Au5Ag (space group P-62m) by PET-OMat-S (machine-learned potential) -> enthalpy of formation -0.04 eV/atom
BaCu2P2 (space group P4/nmm), -1.5% biaxial strain in the (001) plane by GGA-PBEsol -> volume 17.2 Å³ per atom
C6H5IN2 (space group P-1) by DFT-LDA -> calculated VBM–CBM gap 1.17 eV
ZnGeAs2 (space group R3m) by r²SCAN -> volume 22.8 Å³ per atom [experiment: ZnGeAs2 (I-42d): volume = 22.40 Å³/atom (diffraction)]
Sr3Mg2Ag2Sb4 (space group P-3m1) by GGA-PBEsol -> wavenumber of the lowest-lying optical phonon at the Brillouin zone centre (negative if imaginary) 41.35 cm⁻¹
FePd4Ni4 (space group C2/m) by SevenNet-l3i5 (machine-learned potential) (remark: without LO-TO splitting) -> highest phonon wavenumber at q = 0 (without LO–TO splitting) 245 cm⁻¹
Co3CuSe4S4 (space group C2/m) by EV93 -> density of states N(E) averaged over approximately EF ± 0.4 eV 0.601 states/eV per atom
La2GeBr2 (space group P-3m1) by rev-vdW-DF2 -> wavenumber of the lowest-lying optical phonon at the Brillouin zone centre (negative if imaginary) 67.88 cm⁻¹